{"compound": "AlB2-type magnesium diboride", "method": "MACE-MPA-0 (machine-learned potential)", "C44 [GPa]": 69.98, "ν_VRH": 0.215, "longitudinal sound velocity vl (polycrystalline) [km s⁻¹]": 10.76, "polycrystalline shear wave velocity [km s⁻¹]": 6.487, "elastic Debye temperature θD [K]": 1010, "observed": "Poisson's ratio = 0.183 (ceramic, resonant ultrasound spectroscopy), Debye temperature = 900 K (calorimetric, specific heat)"}